Calculated properties

With GGA-PBEsol, we obtain for trigonal In₂NAs in P3m1, trigonal a near-Fermi-level density of states (DOS, window half-width ≈ 0.2 eV) of 0.230 states/eV per atom. Calculations on orthorhombic MgRuCuZn in Pmmm, orthorhombic with r²SCAN yield a near-Fermi-level density of states (DOS, window half-width ≈ 0.2 eV) of 0.404 states/eV per atom and an average v_F of 4.596 10⁵ m/s. With r²SCAN, we obtain for TiWPt2Al4 in Pmm2 (-3% biaxial strain in the (001) plane, other dimensions held) a near-Fermi-level density of states (DOS, window half-width ≈ 0.2 eV) of 0.442 states/eV per atom, an energy relative to the unstrained structure of 37.58 meV per atom and an avg. in-plane stress (+ = tension) of -14.18 GPa. With HSE, we obtain for tetragonal Au₃GaTe₄ in I4̄2m, tetragonal a near-Fermi-level density of states (DOS, window half-width ≈ 0.2 eV) of 0.489 states/eV per atom. With LDA (VWN), we obtain for CsCl-type TiAu (under 5 GPa pressure) a near-Fermi-level density of states (DOS, window half-width ≈ 0.2 eV) of 1.767 states/eV per atom, an average v_F of 2.616 10⁵ m/s and a maximum local spin moment of 0.001 μB. Experimentally, TiAu (orthorhombic Pmma) at ambient pressure has an ordered moment of 0.15 μB (for Ti, neutron diffraction). Calculations on CuAgSe3 in C2 with MS0 yield a near-Fermi-level density of states (DOS, window half-width ≈ 0.2 eV) of 0.467 states/eV per atom. Calculations on rhombohedral MgLa₂CoO₆ in R3̄, rhombohedral (-0.8% strain applied along the [0001] axis) with GGA-PBEsol yield a near-Fermi-level density of states (DOS, window half-width ≈ 0.2 eV) of 0.553 states/eV per atom, a spin polarization P close to the Fermi level of -99.91 %, a maximum local spin moment of 0.730 μB, an energy relative to the unstrained structure of 0.541 meV per atom and a uniaxial stress (+ tensile, − compressive) of -1.895 GPa. With HISS, we obtain for HfFeH in Pmma a near-Fermi-level density of states (DOS, window half-width ≈ 0.2 eV) of 0.154 states/eV per atom, a spin polarization P close to the Fermi level of 82.59 % and a maximum local spin moment of 1.695 μB. Calculations on monoclinic MnVSe₃ in P2₁/m, monoclinic (biaxially strained by +0.75% in the (001) plane) with LDA yield a near-Fermi-level density of states (DOS, window half-width ≈ 0.2 eV) of 0.731 states/eV per atom and a maximum local spin moment of 3.306 μB. Calculations on trigonal Cr₃Co₄Sn₂ in P3̄m1, trigonal with GGA-PBEsol (remark: not the ground state) yield a near-Fermi-level density of states (DOS, window half-width ≈ 0.2 eV) of 0.999 states/eV per atom, a spin polarization P close to the Fermi level of 32.36 % and a maximum local spin moment of 2.474 μB. With HSE, we obtain for tetragonal TiMnIrNi in P4₂/mmc, tetragonal (lattice fixed to that of TiMnIrRu) a near-Fermi-level density of states (DOS, window half-width ≈ 0.2 eV) of 0.304 states/eV per atom, a spin polarization P close to the Fermi level of 96.97 % and a maximum local spin moment of 4.228 μB. Calculations on Sr2CrReO6 in Fm-3m with optB86b-vdW+U (remark: doubtful) yield a near-Fermi-level density of states (DOS, window half-width ≈ 0.2 eV) of 0.265 states/eV per atom, a spin polarization P close to the Fermi level of -100 % and a maximum local spin moment of 2.662 μB.